Computed values

At the HSE level, lithium superoxide in No. 71 (remark: doubtful) shows a calculated E<sub>g</sub> of 0.9 eV.

According to HSE, SrB<sub>2</sub>ZrS<sub>3</sub>O<sub>3</sub> in No. 1 has a formation enthalpy of -2.1 eV per atom.

Experimentally, InS (Pnnm) has a highest zone-centre phonon of 317.6 cm⁻¹ (single crystal, 300 K, Raman scattering). At the rVV10 level, indium monosulfide in No. 187 (remark: without LO-TO splitting) shows a highest Γ-point phonon frequency of 277 cm⁻¹.

In experiments on unstrained ZnO (P63mc), the band gap is 3.2 eV (300 K). At the DD-PBE0 level, wurtzite zinc oxide in No. 186 (+4.5% shear deformation between [0001] and [11-20]) shows a calculated E<sub>g</sub> of 2.4 eV.

According to GGA-PBEsol, PbZn<sub>4</sub>SSe<sub>4</sub> in No. 160 (remark: without LO-TO splitting) has a highest Γ-point phonon frequency of 289 cm⁻¹.

At the HSEsol+SOC level, Cu<sub>3</sub>AsTe<sub>2</sub>Se<sub>2</sub> in No. 5 (ε_[001] = +2%, uniaxial) shows a calculated E<sub>g</sub> of 0.0 eV.

According to r²SCAN, In4P3Sb in Amm2 (+1.5% biaxial strain in the (100) plane) has an a-axis length of 4.247 angstrom, a lattice constant b of 8.724 angstrom, a unit-cell edge length c of 12.33 angstrom, a ρ of 4.899 g/cm³, an average nearest-neighbor distance of 2.611 angstrom and a shortest In–neighbor distance in the first coordination shell of 2.569 angstrom.

According to Stillinger-Weber (force field), Hg<sub>5</sub>Se<sub>4</sub>Te in No. 160 has a Voigt–Reuss–Hill shear modulus of 17.07 GPa, an E<sub>Hill</sub> of 45.85 GPa, an elastic modulus C<sub>11</sub> of 72.19 GPa, an elastic modulus C<sub>12</sub> of 37.06 GPa, an elastic modulus C<sub>13</sub> of 35.26 GPa and an elastic modulus C<sub>33</sub> of 78.01 GPa.

At the PET-MAD-S 1.6 (machine-learned potential) level, D019 YAl3 in P63/mmc shows a V/N of 20 Å^3/atom.

According to GGA-PBEsol, Ba<sub>4</sub>Cu<sub>3</sub>Au in No. 187 has a v<sub>L</sub> (polycrystal) of 2.334 km/s, a polycrystalline shear wave velocity of 1.230 km/s and a Debye temperature (elastic) of 125.3 K.

In the lab, Li2SrGeS4 (I-42m) shows a band gap of 3.75 eV (powder, optical absorption edge). According to DSH, Li2SrGeS4 in I-42m has a calculated E<sub>g</sub> of 4.0 eV.

According to PET-MAD-S 1.6+D3(BJ) (machine-learned potential), In8P7As in F-43m has a Voigt–Reuss–Hill shear modulus of 29.02 GPa, an E<sub>Hill</sub> of 75.85 GPa, an elastic modulus C<sub>11</sub> of 89.29 GPa, an elastic modulus C<sub>12</sub> of 53.45 GPa, an elastic modulus C<sub>44</sub> of 40.10 GPa and a ν (Hill average) of 0.307.

According to N12, As<sub>2</sub>O<sub>2</sub>Se in No. 139 (remark: without LO-TO splitting) has a highest Γ-point phonon frequency of 441 cm⁻¹.

According to rMS-RPBEl, Ba3GaO in Pm-3m has a V/N of 33 Å^3/atom.

According to PET-OMat-S (machine-learned potential), HfPtNiZn in No. 44 has a V/N of 15 Å^3/atom.

At the GGA-PBEsol level, Be<sub>2</sub>Cd<sub>2</sub>HgTe<sub>5</sub> in No. 160 (remark: doubtful) shows a Tr(κ<sub>L</sub>)/3 at 300 K of 1.222 W/mK, a κ<sub>L</sub> perpendicular to c at 300 K of 1.591 W/mK, a κ<sub>L</sub> along the c axis at 300 K of 0.485 W/mK and an average lattice thermal conductivity of the isotopically pure crystal at 300 K of 1.245 W/mK.